TiSnO4, (010) film, about 10 Å thick ({110} on the underlying tetragonal axes), with Se for the outermost O
functional: PBE
calculated band gap: 0.00 eV

Li2AuGa (F-43m)
functional: r²SCAN
calculated band gap: 0.00 eV

RuZnB4(1 1 0) surface (Pmm2), 7.3 Å film
functional: PBE
calculated band gap: 0.00 eV

HfZrTi2O8 (Pm)
functional: HSEsol
calculated band gap: 5.06 eV

matlockite-type BaFCl(1 0 0) surface (P4/nmm), 4.4 Å film
functional: rev-vdW-DF2
calculated band gap: 5.36 eV

WMoO6 (Pmn21), two-dimensional crystal, 1 layer
functional: PBE
calculated band gap: 1.12 eV

InBP2 (R3m)
functional: r²SCAN
calculated band gap: 0.24 eV

Mo3S4Se2 (Cm)
functional: PBE+D3(BJ)
calculated band gap: 0.74 eV

B1 calcium sulfide(0 0 1) surface, 14.1 Å film
functional: PW91
calculated band gap: 2.48 eV
experimental value: bulk CaS (Fm-3m): band gap = 4.4 eV (indirect)

tin monosulfide(0 1 0) surface (Pnma), 4.0 Å film
functional: LDA
calculated band gap: 1.05 eV
experimental value: bulk SnS (Pnma): band gap = 1.09 eV

β-GaAlO3(1 0 0) surface, 11.8 Å film
functional: PBE0@PBE
calculated band gap: 5.49 eV
experimental value: GaAlO3 (alloy, R-3c): band gap = 6.45 eV (film, XPS energy-loss onset)

SiGeO4(1 0 0) surface (Cmmm), 6.1 Å film
functional: HSE06@PBE
calculated band gap: 4.91 eV

L12 Pd3Sn(1 1 1) surface, 11.5 Å film
functional: r²SCAN
calculated band gap: 0.00 eV

indium, slab cut parallel to the (0001) plane, about 14 Å thick, with Cu for the outermost In
functional: LDA
calculated band gap: 0.00 eV

Li4NF (I41/a)
functional: HSE06
calculated band gap: 3.47 eV

TlSe-type thallium indium diselenide(1 0 1) surface, 5.2 Å film
functional: HSE06@PBE
calculated band gap: 2.08 eV
experimental value: bulk TlInSe2 (I4/mcm): band gap = 1.22 eV (single crystal, 300 K, indirect)